Ba4TeSe3 (space group R-3m) by SevenNet-l3i5 (machine-learned potential) → softest optical mode frequency at q = 0 (negative if unstable) 37.64 cm^-1
Heusler LiIrGa$_2$ by AM05 → theoretical band gap 0.0 eV; vs experiment: band gap 0 eV (a metal, no gap)
tetragonal intermetallic LaCoCd$_5$ (space group #123) by hybrid DFT (HSE06) (remark: doubtful: the cells may be in different spin or electronic states, so their differences needn't come from the stated change; without LO-TO splitting) → highest Γ-point phonon frequency 168 cm^-1
Ir4P4Te3S (space group R3), +3% biaxial strain in the (0001) plane, other dimensions held by DFT (PBEsol) → theoretical band gap 0.8 eV
Pb4SnSe3Te2 (space group R3m) by hybrid DFT (HSE06) → formation energy from the elements -0.5 eV atom⁻¹
YAlO3 (space group Pnma), +1.2% uniaxial strain along [100] by DD-r2SCANH → theoretical band gap 8.6 eV
orthorhombic La$_4$Se$_3$S$_3$ (space group #26) by HISS → atomic volume 27 Å³/atom
trigonal potassium bismuth sulfide (space group #164) by SCAN → atomic volume 27 Å³/atom; vs experiment: KBiS2 (R-3m): volume 27.18 Å³/atom (293 K, diffraction)
Tl2CdZnF6 (space group P4/mmm), -1.2% biaxial strain in the (001) plane by DFT (PBEsol) → average ε$_∞$ 3.416, zero-frequency electronic refractive index (directional average) 1.848, double refraction (n$_e$ − n$_o$) -0.004
orthorhombic magnesium nickel thorium nitride MgNiTh$_2$N$_4$ (space group #25), shear strain of +4.5% between the [001] and [100] directions by DFT (r2SCAN) (remark: without LO-TO splitting) → highest Γ-point phonon frequency 602 cm^-1
Ca2ZnH3O3F3 (space group Cm) by SevenNet-0+D3(BJ) (machine-learned potential) (remark: doubtful: the cell and its end members may not have kept one structure) → alloy formation enthalpy from the R3m parent compounds CaHOF and ZnHOF -0.774 meV per atom
orthorhombic Ti$_3$GeO$_8$ (space group #47) by r2SCANh → theoretical minimum direct energy gap 2.756 eV
hexagonal Ba$_3$B$_2$Ti$_3$O$_{12}$ (space group #189), +1.6% biaxial (0001) strain at constant perpendicular cell length by optB88-vdW → theoretical band gap 2.2 eV
rhombohedral CNH$_6$F (space group #160) by vdW-DF3-opt1 → softest optical mode frequency at q = 0 (negative if unstable) 121.1 cm^-1
ZnAlNO (space group Pmc21) by MACE-MPA-0 (machine-learned potential) → atomic volume 11 Å³/atom
tetragonal magnesium cadmium sulfide MgCd$_4$S$_5$ (space group #82) by hybrid DFT (HSE06) → lattice parameter a 9.232 angstrom, c 5.840 angstrom, crystal density 4.232 g cm⁻³, average nearest-neighbour interatomic distance 2.500 angstrom, avg. distance from S to its 4 NNs 2.529 angstrom